* ordered CoSi0.75Ge0.25 (space group R3, no. 146): DFT (r2SCAN) average volume per atom 10.9 Å3/atom
* orthorhombic OsB2 (space group Pmmn): DFT (r2SCAN) unit-cell edge length a 2.881 Å, lattice parameter b 4.695 Å, lattice constant c 4.081 Å [experimental value: a = 4.684, b = 2.871, c = 4.075 Å (on the paper's own axes)]
* YAlO3 (space group R-3c), (11-20) surface, 10.6 Å film: HSE06@PBE CBM depth below vacuum 2.13 eV
* Ta2V (space group Fmmm, no. 69), (001) surface plane, thickness t = 6.6 Å: DFT (LDA) vacuum work function 4.65 eV
* α-OSn (space group P4/nmm, no. 129): r2SCAN+rVV10 C33 40.45 GPa, C44 31.89 GPa, Poisson's ratio νH in the Hill approximation 0.219
* LaAgSb2 (space group P4/nmm), Bi substituting for Sb (4-fold site), 25% Bi: DFT-PBEsol density of states within about 0.4 eV of the Fermi energy 0.318 states/eV per atom
* Al8As3PSb4 (space group R3m, no. 160): DFT-PBEsol average volume per atom 25.7 Å3/atom
* ordered Cd0.5Zn0.5Sb2 (space group F222, no. 22), (110) surface plane, thickness t = 6.9 Å: DFT (LDA) valence band maximum below the vacuum level 4.57 eV
* ordered EuHg0.5Cd0.5 (space group I4/mmm, no. 139): SCAN (remark: doubtful) density of states within about 0.4 eV of the Fermi energy 1.635 states/eV per atom, near-EF spin polarization 61.94 %
* AuSn3Zr5 (space group P63/mcm, no. 193): DFT-PBEsol (remark: doubtful: it includes the strain energy of another functional's geometry) heat of formation -0.66 eV atom⁻¹
* GeNi2Y2 (space group Immm, no. 71), (100) surface plane, thickness t = 6.1 Å: DFT-PBEsol density of states within about 0.2 eV of the Fermi energy 0.799 states/eV per atom
* MnSe (space group R-3m, no. 166): DFT-PBEsol maximum local spin moment 4.082 μB
* Pd3PtTe4, (10-10)-cut slab, approximately 7 Å thick, with Se on the outermost Te sites: DFT-PBEsol calculated band gap 0.00 eV
* CdHgSSe (space group R3m, no. 160), neutral antisite Cd on the Hg sublattice (Cd_{Hg}), 28-atom cell, μi = μi(pure element): DFT-PBE energy of formation -0.95 eV
* MoO6Te (space group P4cc, no. 103): DFT-PBEsol average volume per atom 13.1 Å3/atom
* GeSiTi (space group F222, no. 22), (110) surface plane, thickness t = 6.3 Å: DFT-PBEsol ⟨dNN⟩ 2.456 Å, extent of the slab's atomic coordinates along the surface normal 5.938 Å, shortest interatomic contact 2.407 Å
* Se2Si (space group I-42d, no. 122), (110) surface plane, thickness t = 12.1 Å: PBE+D3 CBM depth below vacuum 4.10 eV
* rock-salt SnTe (space group Fm-3m), (110) surface, 11.3 Å film: DFT-PBE vacuum work function 4.40 eV [experimental value: SnTe (Fm-3m): work function = 5.1 eV (8e+20 carriers per cm³, p-type, from Al-Al2O3-SnTe junction, tunnelling)]
* B2 AlCo (space group Pm-3m, no. 221), (110) surface plane, thickness t = 11.9 Å: MEAM (force field) specific surface energy 1.77 J/m^2
* HfN6Ti3Zr2 (space group Cm, no. 8), substitutional S impurity at the N site (S_{N}) (next to 1 Hf, 3 Ti and 2 Zr), 16.7% S doping: DFT (r2SCAN) unit-cell edge length a 14.31 Å, lattice parameter b 3.176 Å, lattice constant c 6.433 Å, ⟨dNN⟩ (dopant site, 6-fold coordination) 2.483 Å, per-atom volume change ΔV/V0 9.668 %
* beta-Ga2O3 (space group C2/m, no. 12), (001) surface plane, thickness t = 11.3 Å: DFT-PBEsol valence band maximum below the vacuum level 6.83 eV
* w-BN, (10-10) surface plane, thickness t = 4.4 Å: DFT-PBEsol specific surface energy 0.25 J/m^2
* L12 AgAu3 (space group Pm-3m, no. 221): EAM (force field) arithmetic mean of the Voigt and Reuss shear moduli 32.22 GPa, E_Hill 90.43 GPa, mixing energy relative to Au and Ag in the Fm-3m structure -3.975 meV per atom
* CuFeHf2O6 (space group R3), neutral Hf-on-Cu antisite, 40-atom cell, from the pure elements: DFT-PBE energy of formation -6.30 eV